Computed values

Compound; Space group; System; Method; Remark; Result; experiment
Al1 Br1 S1; #156; -; PET-OMAD-S+D3(BJ) (machine-learned potential); -; E_f -1.21 eV/atom; -
FeRh2In; P4/mmm; spins parallel; DFT (PBEsol); -; mean atomic volume 14.7 Å3/atom; -
Al7 Mo6; #166; ε_[0001] = +1%, uniaxial; DFT-LDA; -; computed energy band gap 0.00 eV; -
O8 Se2 Sr1 Tl2; #166; -; LAK; -; CBM effective mass 0.90 m_e; -
Cu2 Ge1 Te4 Zn1; #40; -; DFT (PBEsol); -; mean atomic volume 26.5 Å3/atom; -
Ge1 Pd3 Sr1; #74; -; DFT (PBEsol); -; mean atomic volume 20.3 Å3/atom; -
Bi1 Ge1 In1; #8; -; optB86b-vdW; -; density of states within about 0.2 eV of the Fermi energy 0.442 states/eV per atom; -
Fe4Ni3Mn; Pmmm; -; PET-OMat-S (machine-learned potential); -; compression modulus 111 GPa; -
carbon bisulfide; #136; at 1.5 GPa; r²SCAN+rVV10; -; lowest zone-center optical phonon frequency (negative if imaginary) 78.00 cm-1; -
layered perovskite Ca3Ti2O7; -; +1.5% (001) biaxial strain; HSE06 hybrid DFT; -; computed direct gap Eg,dir 3.956 eV; unstrained Ca3Ti2O7 (Cmc21): band gap 3.94 eV (single crystal, 300 K, optical absorption)
Ag2 Au1 In1; #123; -; DFT (PBEsol); -; compression modulus 117 GPa; -
Ti2Pt3S3Se7; P3m1; at 3 GPa; r²SCAN+D3(BJ); -; computed energy band gap 0.00 eV; -
Cr1 Ta2; #139; ε_[110] = -0.5%, uniaxial; DFT-LDA; -; "density of states within about 0.2 eV of the Fermi energy 1.159 states/eV per atom; average vF 3.805 10⁵ m/s"; -
lanthanum lutetium oxide; #156; +1.6% (11-20) biaxial strain; r2SCAN meta-GGA; -; "a-axis length 3.797 Å; c 6.044 Å; crystal density 8.104 g/cc; average nearest-neighbor distance 2.295 Å; smallest first-neighbour distance of lutetium 2.178 Å; longest Lu–neighbour distance in the first coordination sphere 2.208 Å"; -
Mg1 Pd4 Pt4; #139; -; SCAN; doubtful: it includes the strain energy of another functional's geometry; E_f -0.30 eV/atom; -
copper cadmium tin selenide; #25; -; r2SCAN meta-GGA; -; mean atomic volume 24.7 Å3/atom; Cu2CdSnSe4 (I-42m): volume 24.26 Å³/atom (diffraction)